Simulation summary

DFT (r2SCAN) predicts that SrCu3Si2 [C2/m] has a volume of 16.6 Å3/atom. r2SCAN+rVV10 predicts that Cr1 Cu2 S4 [P-42m, no. 111] has a volume of 19.9 Å3/atom. DFT (r2SCAN) predicts that Ga4Al2O9 [P-3c1] has a volume of 9.3 Å3/atom. DFT (r2SCAN) predicts that Sr2Ca2Al15 [R-3m] has a volume of 20.3 Å3/atom. r2SCAN+rVV10 gives Al2 N1 Ta3 [P4132, no. 213] a volume of 14.2 Å3/atom. r2SCANh predicts that Hg8 Ni1 O16 Zn7 [R-3m, no. 166] has a volume of 13.3 Å3/atom. r2SCAN+rVV10 predicts that Ge3 Pt2 [Pnma, no. 62] has a volume of 17.4 Å3/atom. DFT (r2SCAN) gives Tl2HfO3 [P21/m] a volume of 19.7 Å3/atom. hybrid DFT (HSE06) gives Tl2CdSnTe4 [I-42m] a volume of 33.9 Å3/atom. As measured, it has a volume of 32.02 Å³/atom (175 K, diffraction). DFT (r2SCAN) gives Ca3 Ga4 [Immm, no. 71] a volume of 24.7 Å3/atom. DFT (r2SCAN) gives ordered Hf0.75Zr0.25N [Pm-3m, no. 221] a volume of 11.7 Å3/atom. DFT (r2SCAN) gives Se4 Ti5 [I4/m, no. 87] a volume of 18.5 Å3/atom. r2SCAN+rVV10 gives pyroxene-type BiGaO3 a volume of 13.7 Å3/atom. DFT (r2SCAN) gives Ge1 Mg6 O8 [Fm-3m, no. 225] a volume of 9.8 Å3/atom. r2SCAN0 gives Y8GaAl7O24 [P-1] a volume of 10.1 Å3/atom. DFT (r2SCAN) predicts that Y3SiN2 [P63/mmc] has a volume of 17.5 Å3/atom.